| formula | symmetry | method | average volume per atom [Å³/atom] | expt. |
|---|---|---|---|---|
| Zr-Au compound ZrAu2 | #139 | MS2 | 18.3 | - |
| CuSr2O2Cl2 | #139 | r2SCANh | 17.6 | volume 17.63 Å³/atom (diffraction) |
| ferberite (WFeO4) | - | r2SCAN+U | 11.3 | volume 11.25 Å³/atom (diffraction) |
| IrSe2 (iridium selenide) | #62 | revTPSS | 19.6 | volume 19.35 Å³/atom (diffraction) |
| Nb-Co compound NbCo3 | #186 | LDA | 11.5 | - |
| PbFCl-type BiOBr | - | PBE+D3 | 21.0 | volume 20.64 Å³/atom (diffraction) |
| CrB-type YSi | Cmcm | revPBE+D3 | 20.7 | - |
| rutile CrO2 | - | revTPSS | 9.5 | volume 9.50 Å³/atom (diffraction) |
| tetragonal BaC2 | #139 | PBEsol | 22.2 | - |
| TiCl4 (titanium chloride) | #14 | r²SCAN | 31.8 | volume 29.62 Å³/atom (150 K, diffraction) |
| orthorhombic CsPbBr3 | Pnma | HSE06 | 41.2 | volume 39.83 Å³/atom (diffraction) |
| perovskite ScNdO3 | - | PBE0 | 12.9 | volume 12.91 Å³/atom (diffraction) |
| SrBi2Nb2O9 (strontium bismuth niobium oxide) | #36 | r2SCAN+D4 | 13.7 | volume 13.53 Å³/atom (diffraction) |
| laurite (RuS2) | - | PBE0 | 14.6 | volume 14.72 Å³/atom (diffraction) |
| cubic BAs | - | rev-vdW-DF2 | 13.8 | volume 13.63 Å³/atom (diffraction) |
| livingstonite HgSb4S8 | - | MS2 | 24.4 | volume 24.06 Å³/atom (diffraction) |
| Cs2HgSn3Se8 | P212121 | r2SCAN+rVV10 | 33.4 | volume 33.20 Å³/atom (293 K, diffraction) |
| cubic Y2O3 | - | BLYP | 15.6 | volume 14.89 Å³/atom (diffraction) |
| Pd2Si (palladium silicide) | #189 | r2SCAN-L | 14.4 | volume 13.94 Å³/atom (diffraction) |
| Ca-Mg-Bi compound CaMg2Bi2 | #164 | rev-vdW-DF2 | 29.9 | volume 29.76 Å³/atom (diffraction) |
| Th3N4 (thorium nitride) | #166 | r2SCAN+D4 | 16.9 | volume 16.96 Å³/atom (diffraction) |
| ZnCs2Ge3Te8 | #19 | BEEF-vdW | 40.9 | volume 35.86 Å³/atom (293 K, diffraction) |
| Cu | Fm-3m | BLYP | 12.7 | volume 11.50 Å³/atom (diffraction) |
| skutterudite IrSb3 | - | BEEF-vdW | 26.4 | volume 24.76 Å³/atom (diffraction) |
| LuN | Fm-3m | vdW-DF2 | 14.3 | volume 13.53 Å³/atom (diffraction) |
| Mo2S3 | P21/m | LAK | 17.7 | volume 16.48 Å³/atom (diffraction) |
| Ti2LiO4 spinel | - | rVV10 | 10.8 | volume 10.55 Å³/atom (diffraction) |
| AlB2-type YB2 | P6/mmm | BLYP | 12.4 | volume 12.12 Å³/atom (diffraction) |
| CrP4 (chromium phosphide) | #15 | HSE06 | 15.7 | - |
| Zr2Ag | I4/mmm | PET-OMat (a learned potential that was trained on PBE), at its own relaxed structure and not DFT's | 21.5 | volume 21.08 Å³/atom (diffraction) |
| szomolnokite (FeSO4·H2O) | - | BEEF-vdW | 10.8 | volume 10.12 Å³/atom (diffraction) |
| perovskite ScSmO3 | - | MS2 | 12.6 | volume 12.70 Å³/atom (diffraction) |